Calculated properties

Be2Ta [Fd-3m], at 9 GPa
functional: PET-OMAD-S (machine-learned potential)
V/N: 10.7 Å3/atom

zinc-blende tin carbide
functional: rev-vdW-DF2
crystal density: 6.668 g/cc
mean nearest-neighbour (NN) spacing: 2.195 Å
a: 5.069 Å
shortest interatomic distance involving Sn: 2.195 Å

cubic BaBrI [F-43m]
functional: PBE
theoretical bandgap energy: 4.15 eV
experiment: BaBrI (Pnma): optical gap = 5.35 eV (exciton peak in VUV luminescence excitation spectrum)

CsCoCl3 [P63/mmc], at 1 GPa
functional: SevenNet-l3i5 (machine-learned potential)
V/N: 26.6 Å3/atom
experiment: CsCoCl3 (P63/mmc) at ambient pressure: volume = 27.09 Å³/atom (diffraction)

trigonal AgInAu2Sn [P3m1], at 4 gigapascals
functional: PBE
V/N: 21.4 Å3/atom

Ge2Sb2Se5 [P-3m1]
functional: r²SCAN+rVV10
enthalpy of formation: -0.23 eV per atom

monoclinic Zr2Ti2Si3Ge [Pm], +2.4% isotropic strain within the (100) plane
functional: LDA
V/N: 16.3 Å3/atom

orthorhombic Mg2Zn3O5 [Imm2], +1.2% isotropic strain within the (010) plane
functional: PBEsol
theoretical bandgap energy: 1.34 eV
experiment: Zn0.6Mg0.4O (alloy, wurtzite, P63mc): optical gap = 4.35 eV (film, 298 K, direct-gap plot, excitonic edge, barrier layer, optical transmittance)

hexagonal TaMoS4 [P-6m2]
functional: r2SCAN
near-Fermi-level density of states (DOS, window half-width ≈ 0.2 eV): 0.381 states/eV per atom

tetragonal Ni6MgAlC2 [P4/mmm], at 5 gigapascals
functional: PBE
(V − V_0)/V_0: -2.489 %

orthorhombic ZnPdO2 [Pmna], -2% isotropic strain within the (010) plane
functional: HSE06@PBE
theoretical minimum direct band gap: 2.847 eV

bismuth-V
functional: r2SCAN
remark: doubtful: it includes the strain energy of another functional's geometry
relative energy E_rel (reference: C2/m structure): 132.2 meV per atom

tetragonal Pb2HfZrO6 [P4/mmm]
functional: PBEsol
a: 4.125 Å
unit-cell parameter c: 8.252 Å
crystal density: 9.228 g/cc
mean nearest-neighbour (NN) spacing: 2.228 Å

SnSi3 [R3m]
functional: CHGNet 0.3.0 (machine-learned potential)
V/N: 23.9 Å3/atom

trigonal MgZnO2 [P3m1], uniaxially strained by -3% along [0001]
functional: PBE
mean ε_trans: 0.955 %

cubic ScMg2TaS6 [Fm-3m]
functional: PBEsol
enthalpy of formation: -0.77 eV per atom

tetragonal Ca2TiSnO6 [I4/m], at 8 gigapascals
functional: PBEsol
a: 5.367 Å
unit-cell parameter c: 7.860 Å
crystal density: 5.027 g/cc
mean nearest-neighbour (NN) spacing: 2.024 Å
average nearest-neighbor distance at the 12-coordinate Ca site: 2.735 Å

Zr3S2Se4, free-standing 2D crystal
functional: PBEsol
theoretical bandgap energy: 0.49 eV

orthorhombic Ti2GaAl [Pmmm], -1% isotropic strain within the (001) plane
functional: PBEsol
theoretical bandgap energy: 0.00 eV

monoclinic Pd2Co2GeSi3 [Pm]
functional: PET-OMat-S (machine-learned potential)
enthalpy of formation: -0.47 eV per atom

B2 CuPd [Pm-3m]
functional: PBE
remark: doubtful
near-Fermi-level density of states (DOS, window half-width ≈ 0.4 eV): 0.659 states/eV per atom

trigonal MgZnTe2 [P3m1], -1.6% isotropic strain within the (0001) plane
functional: PBE+D3(BJ)
V/N: 29.9 Å3/atom

Cu2WS4, sheet
functional: HSE06
theoretical bandgap energy: 2.57 eV

In3Al2GaO6, free-standing 2D crystal
functional: LDA
remark: doubtful
E_vac − E_CBM: 4.64 eV

monoclinic TiVGe2Si2 [C2]
functional: optB88-vdW
near-Fermi-level density of states (DOS, window half-width ≈ 0.2 eV): 0.434 states/eV per atom

cubic manganese ditelluride [Pa-3]
functional: PBE
crystal density: 6.896 g/cc
mean nearest-neighbour (NN) spacing: 2.754 Å
a: 6.685 Å
average nearest-neighbor distance at the 6-coordinate Mn site: 2.754 Å
experiment: density = 6.15 g/cm³ (from lattice constant), a = 6.95 Å (C2 (pyrite type), diffraction)

Mg2InVO6 [Cc], +3% biaxial strain in the (001) plane
functional: r2SCAN
V/N: 12.2 Å3/atom

monoclinic Sc3AlN4 [Pm]
functional: PBE
theoretical bandgap energy: 1.05 eV

NbTi3O8 [C222]
functional: PBEsol
largest on-site spin moment: 0.001 μ_B

cubic CdAg [Pm-3m]
functional: r2SCAN
V/N: 18.7 Å3/atom
experiment: volume = 18.46 Å³/atom (diffraction)

tetragonal YPt2Si2 [I4/mmm]
functional: PBEsol
crystal density: 10.59 g/cc
mean nearest-neighbour (NN) spacing: 2.530 Å
a: 4.122 Å
unit-cell parameter c: 9.880 Å
average nearest-neighbor distance at the 16-coordinate Y site: 3.176 Å

Sn2GeMgO4, free-standing 2D crystal, uniaxial ε = -0.8% along the shortest lattice translation
functional: PBEsol
remark: doubtful
ionization potential: 4.64 eV